Simulation summary

hexagonal-diamond germanium, +3.6% shear strain between [11-20] and [0001]; PET-MAD-S 1.6 (machine-learned potential) (remark: without LO-TO splitting); top optical phonon: 290 cm-1; vs experiment: unstrained Ge (4-layer polytype, P63/mmc): highest zone-centre phonon 299 cm⁻¹ (powder, Raman)
CdZnAsI in P3m1; PET-MAD-S 1.6+D3(BJ) (machine-learned potential) (remark: without LO-TO splitting); top optical phonon: 256 cm-1